When SiCO4 (C222_1) (under an applied pressure of 10 GPa) is calculated with r2SCAN+D4, the computed Eg^dir is 7.500 eV.
When Co3PO4F3 (R3) is calculated with PBE+U, the total magnetic moment per atom is 0.00 Bohr magnetons per atom.
When scandium indium nitride (ScInN2) (P4/mmm) is calculated with SevenNet-l3i5+D3(BJ) (machine-learned potential), the average volume per atom is 12.0 Å3/atom.
When a freestanding sheet of platinum selenide (PtSe2) (uniaxial ΔL/L0 = -2.4% along the in-plane direction orthogonal to a shortest lattice vector) is calculated with DFT-PBE, the electron affinity is 4.35 eV.
When rhombohedral BaTiO3 (R3m) is calculated with MACE-MPA-0 (machine-learned potential), the lowest zone-centre optic mode frequency (negative when imaginary) is 161.5 cm⁻¹.
We ran AM05 on RhNiCu (I4mm) and found that its total magnetic moment per atom is 0.33 Bohr magnetons per atom.
We ran DFT-PBE on barium silver tin selenide (BaAg2SnSe4) (I222) (under uniaxial strain of +1.5% in the [001] direction) and found that its average volume per atom is 29.7 Å3/atom. In the lab, unstrained BaAg2SnSe4 (I222) shows a volume of 27.81 Å³/atom (298 K, diffraction).
When cubic GaAs is calculated with DFT-PBE, the bulk modulus is 62 GPa. Experiment gives it a bulk modulus of 75.3 GPa (298 K, adiabatic).
When tin lead oxide (SnPbO2) (Cmc2_1) is calculated with DFT-r2SCAN, the average electron effective mass is 0.29 m_0.
We ran DFT-PBE on δ′-NbN (P6_3/mmc) ((0001) plane strained biaxially by -1%) and found that its average volume per atom is 10.6 Å3/atom. Measurements on unstrained NbN (P63/mmc) find a volume of 10.55 Å³/atom (diffraction).
We ran DFT (LDA) on vanadium platinum selenide (VPt2Se6) (C2/m) and found that its total magnetic moment per atom is 0.15 Bohr magnetons per atom.
We ran HSE06@PBE on barium zinc sulfide (Ba2ZnS3) (Pnma) ((001) biaxial strain, ε∥ = -1.5%, ε⊥ = 0) and found that its computed energy band gap is 2.98 eV. In experiments on unstrained Ba2ZnS3 (Pnma), the band gap is 3.18 eV (powder, optical absorption spectrum).
We ran GW (G0W0@PBEsol) on cadmium zinc oxide (CdZn3O4) (P-43m) and found that its computed Eg^dir is 1.109 eV. Experiment gives CdZn3O4 (alloy, P63mc) a band gap of 2.46 eV (film, near-band-edge luminescence).
When GeSi2N4 (Imma) (+1.12% shear strain between [010] and [001]) is calculated with MACE-MPA-0 (machine-learned potential), the strain energy Es is 1.122 meV/atom and the shear stress is 3.557 GPa.
When MnGeO3 ilmenite (under uniaxial strain of +1% in the [0001] direction) is calculated with DFT-PBEsol (remark: doubtful), the hole eff. mass (directional harmonic avg.) is 2.402 m_0.
We ran DFT-PBE on α-Fe2O3 (R-3c) ((0001) biaxial strain, ε∥ = +4.5%, ε⊥ = 0) (remark: doubtful: the run may have ended in a false, metastable or unconverged electronic or spin state) and found that its hole eff. mass (directional harmonic avg.) is 1.370 m_0 and its maximum local spin moment is 3.725 μB. When unstrained Fe2O3 (α, R-3c) is measured, the ordered moment is 4.9 μB (for Fe, 4.2 K).
We ran r2SCAN+rVV10 on Fe4Ni (I4/mmm) (remark: doubtful: it includes the strain energy of another functional's geometry) and found that its ΔEf is -0.03 eV/atom.
We ran DFT-r2SCAN on Fe3SiO5 (Pmn2_1) and found that its maximum local spin moment is 3.620 μB.
We ran DFT-PBE on KSrFe4As4 (C2/m) (+0.5% uniaxial strain along [001]) and found that its average volume per atom is 19.2 Å3/atom.
We ran PET-MAD-S 1.6 (machine-learned potential) on Sn5GePb4 (Imm2) and found that its Hill-averaged shear modulus GH is 16.33 GPa, its Hill-averaged Young's modulus is 42.94 GPa, its isotropic Poisson ratio (VRH) is 0.315, its speed of sound (longitudinal, polycrystalline) is 2.983 km/s, its isotropic aggregate VS is 1.551 km/s and its Debye temperature (elastic) is 155.7 K.
When CoPt intermetallic (P-6m2) (keeping the CoCu lattice) is calculated with revTPSS, the electronic density of states near the Fermi level (within about 0.2 eV) is 0.784 states/eV per atom, the average Fermi velocity is 4.779 10⁵ m/s, the spin polarization ratio near the Fermi energy is -62.01 % and the maximum local spin moment is 1.741 μB. Experimentally, unstrained CoPt (CuAuI type, P4/mmm) has an ordered moment of 1.6 μB (for Co, ordered).
When rock-salt CsF (Fm-3m) (+1.5% biaxial strain in the (001) plane) is calculated with rev-vdW-DF2, the average volume per atom is 28.4 Å3/atom. As measured, unstrained CsF (Fm-3m) has a volume of 27.11 Å³/atom (diffraction).
When MgPb intermetallic (P-6m2) is calculated with DFT-PBEsol (remark: without LO-TO splitting), the maximum zone-center phonon frequency (no LO-TO splitting) is 184 cm⁻¹.
We ran WC on strontium chromium cobalt oxide (Sr2CrCoO6) (P4/mmm) and found that its total magnetic moment per atom is 0.32 Bohr magnetons per atom.
We ran DFT-PBEsol on indium aluminum oxide (InAlO3) (R32) (keeping the InGaO3 lattice) and found that its computed energy band gap is 1.84 eV.
When Cd2AsBr (R3m) is calculated with PBE+D3(BJ), the density is 5.112 g cm⁻³, the mean NN distance is 2.643 Å, the unit cell dimension a is 4.477 Å, the c-axis lattice parameter is 21.31 Å and the average distance from the Br site to its 3 nearest neighbors is 2.889 Å.
When cadmium zinc telluride (CdZn2Te3) (P3m1) (under uniaxial strain of +2% in the [1-100] direction) is calculated with DFT-r2SCAN (remark: doubtful), the mean electronic dielectric constant ε∞ is 7.828 and the static refractive index n(0) averaged over directions is 2.798.
We ran DFT-PBEsol on BiMn2SbO6 (R3) and found that its unit cell dimension a is 5.519 Å, its c-axis lattice parameter is 13.72 Å, its density is 7.387 g cm⁻³, its mean NN distance is 2.017 Å, its minimum first-shell distance around O is 1.942 Å and its longest O bond length in the first coordination shell is 2.143 Å.
We ran DFT (LDA) on InGaO3 II ((11-20) plane strained biaxially by -1.5%) and found that its strain energy Es is 4.715 meV/atom and its mean biaxial stress (tension positive) is -4.181 GPa.
We ran DFT-r2SCAN on NaLiSb2Se4 (Pmm2) (under uniaxial strain of -1% in the [001] direction) and found that its longest Li bond length in the first coordination shell is 2.858 Å and its average Poisson strain is 0.171 %.
When molybdenum titanium chromium nitride (MoTiCr2N4) (P2/m) is calculated with DFT-PBEsol, the electronic density of states near the Fermi level (within about 0.2 eV) is 0.517 states/eV per atom, the spin polarization ratio near the Fermi energy is 17.62 % and the maximum local spin moment is 2.281 μB.
When Mo2Co intermetallic (Fm-3m) (under an applied pressure of 1.5 GPa) is calculated with LDA (VWN), the electronic density of states near the Fermi level (within about 0.2 eV) is 1.239 states/eV per atom and the average Fermi velocity is 3.472 10⁵ m/s.